Computed values

Crystal; Space group; Case; Functional; Result; measured
wurtzite GaN; P63mc; +1.2% uniaxial strain along [1-100]; HSE06; theoretical smallest direct gap 3.119 eV; unstrained GaN (P63mc): band gap 3.4 eV (bulk)
CuAl2PS2; I-4m2, no. 119; -; B1WC; theoretical smallest direct gap 2.268 eV; -
LiAgGa2S4; I-42m, no. 121; +2.4% (001) biaxial strain; HISS; "theoretical smallest direct gap 2.974 eV; energy relative to the unstrained cell 7.032 meV/atom; mean in-plane stress, positive in tension 2.237 GPa"; -
CsNbO3; R3m, no. 160; -; TASK; theoretical smallest direct gap 4.760 eV; -
Ga2AlP2As; Cm; -0.8% uniaxial strain along [100]; r²SCAN; theoretical smallest direct gap 1.821 eV; -
Mg2Hg2S3Se; R3m, no. 160; -2% (11-20) biaxial strain; GGA-PBEsol; theoretical smallest direct gap 0.169 eV; -
Zn2SSe; P3m1, no. 156; under 4 GPa pressure; LDA+U; theoretical smallest direct gap 2.066 eV; -
CsHgInF6; P312; -; HSE12; theoretical smallest direct gap 5.635 eV; -
CaSnSe3; Pnma, no. 62; -; HSE06; theoretical smallest direct gap 0.854 eV; -
MgZn3O4; P-43m, no. 215; -; HSE06; theoretical smallest direct gap 3.044 eV; MgZn3O4 (alloy, P63mc): band gap 3.83 eV (film, optical absorption)
tetragonal rutile SnO2; -; -1% (100) biaxial strain; TM; theoretical smallest direct gap 1.221 eV; unstrained SnO2 (tetragonal, P42/mnm): band gap 3.6 eV
CdZn4S3Te2; R3m, no. 160; under 2 GPa pressure; HSE06; theoretical smallest direct gap 1.326 eV; -